ThO$_2$ (Fm$\bar{3}$m, No. 225) / r2SCAN0 / mean atomic volume 14.5 Å³/atom; vs lab value: volume 14.63 Å³/atom (diffraction)
orthorhombic PdSe$_2$, geometry: r2SCAN / r2SCANh / theoretical direct band gap 1.47 eV
perovskite ScPrO$_3$ / LAK / ΔE$_f$ -3.78 eV per atom
KInTe$_2$O$_6$ (Pnma, No. 62) / HSE06 / theoretical band gap 4.29 eV
Fe$_2$YbO$_4$ (R$\bar{3}$m, No. 166) / vdW-DF2 / ΔE$_f$ -2.16 eV per atom
zircon-type LuVO4 (I41/amd) / r2SCAN0 / theoretical direct band gap 5.69 eV; vs lab value: band gap 3.79 eV (normal-incidence reflectance maximum)
Pb$_2$KCl$_5$ (P2$_1$/c, No. 14) / HSE06 (remark: it relaxed far from the starting structure) / theoretical direct band gap 4.77 eV; vs lab value: band gap 4.79 eV (monoclinic)
inverse spinel NiFe2O4 (Imma) / r2SCAN+D4 / theoretical direct band gap 0.94 eV
NaCeP2Se6 (P21/c) / rev-vdW-DF2 / mean atomic volume 25.3 Å³/atom; vs lab value: volume 25.52 Å³/atom (293 K, diffraction)
NaH$_3$Se$_2$O$_6$ (P2$_1$/c, No. 14) / revPBE (remark: it relaxed far from the starting structure) / mean atomic volume 15.2 Å³/atom
C15 Laves phase Ir$_2$Ce / r²SCAN / m$_{spin}$(Ce) 0.38 μB
alpha-Tl / LDA / B$_0$ 44 GPa; vs lab value: bulk modulus 35.9 GPa (298 K, isothermal)
β-BeI$_2$ / PBE0 (remark: it relaxed far from the starting structure) / ΔE$_f$ -0.69 eV per atom; vs lab value: BeI2 (phase not stated): formation enthalpy -192.5 kJ/mol (298.15 K)
HoB$_2$ (P6/mmm, No. 191) / MS2 / ΔE$_f$ -0.61 eV per atom
wurtzite CdSe (P6$_3$mc, No. 186), geometry from r2SCAN plus rVV10 nonlocal correlation / r2SCAN+rVV10 with independent particles and HSE06's gap / ε$_∞$ 6.08; vs lab value: electronic permittivity 6.1 (wurtzite, directional average)
CeTl$_2$P$_2$S$_7$ (P2$_1$/c, No. 14) / PBEsol / ΔE$_f$ -0.72 eV per atom
Y3Ga5O12 (Ia-3d) / revPBE / ΔE$_f$ -2.37 eV per atom
Sn$_2$ZnSr$_2$OS$_6$ (P$\bar{4}$2$_1$m, No. 113) / HSE06 / ΔE$_f$ -1.33 eV per atom
pyrochlore Zr$_2$Nd$_2$O$_7$ / SCAN / ΔE$_f$ -3.79 eV per atom; vs lab value: formation enthalpy -967.24 kcal/mol (298 K)
β-HfB$_2$O$_5$ / BLYP / lattice parameter a 4.465 Å / unit cell dimension b 7.010 Å / lattice parameter c 9.109 Å / unit cell parameter beta 90.55 °; vs lab value: a = 4.384, b = 6.905, c = 8.973 Å (X-ray diffraction, on the paper's own axes)
CuF (F-43m) / rVV10 / ΔE$_f$ -0.91 eV per atom
TaCl3 (C2/m) / r²SCAN / magnetic moment 0.00 Bohr magnetons per atom
RbAuI3 (C2/m), on the r2SCAN+rVV10 structure / LC-ωPBE / theoretical direct band gap 4.59 eV
IrEuGe$_3$ (I4mm, No. 107) / BEEF-vdW / lattice parameter a 4.491 Å / lattice parameter c 10.165 Å; vs lab value: a = 4.43, c = 10.041 Å (tetragonal BaNiSn3-type, powder XRD)
zircon-type ScPO$_4$ (I4$_1$/amd, No. 141) / PBE (remark: the highest polar mode's) / zone-center TO phonon frequency 1025 cm-1
LiNb3O8 (P21/c) / r2SCANh / mean atomic volume 11.4 Å³/atom; vs lab value: volume 11.39 Å³/atom (diffraction)
CaWO4 (I41/a) / r2SCAN+rVV10 (remark: the highest polar mode's) / zone-center TO phonon frequency 796 cm-1
vacancy-ordered double perovskite Cs$_2$TeBr$_6$ (Fm$\bar{3}$m, No. 225) / r2SCAN+D3 / lattice parameter a 10.929 Å; vs lab value: a = 10.888 Å (diffraction)
3C-SiC / PBE0 / rigidity modulus μ of the isotropic aggregate 202 GPa / E$_{iso}$ 471 GPa / orientation-averaged Poisson's ratio 0.163 / c$_{11}$ 418 GPa / c$_{12}$ 141 GPa / c$_{13}$ 141 GPa; vs lab value: shear modulus 191 GPa (β), Young's modulus 430 GPa (β, cubic), Poisson's ratio 0.21 (β, ceramic), C11 390 GPa (cubic), C12 142 GPa (β, single crystal, 298 K)
kagome Sn$_2$Fe$_3$ (R$\bar{3}$m, No. 166) / revPBE / magnetic moment 1.25 Bohr magnetons per atom; vs lab value: net moment 1.18 μB/atom (roughly, at 5 K)
C14 HfMn2 (P63/mmc) / SCAN / m$_{spin}$(Hf) 0.01 μB / m$_{spin}$(Mn) 2.88 μB
CrAs (Pnma, No. 62) / r2SCAN+D3 / mean atomic volume 16.4 Å³/atom; vs lab value: volume 15.57 Å³/atom (diffraction)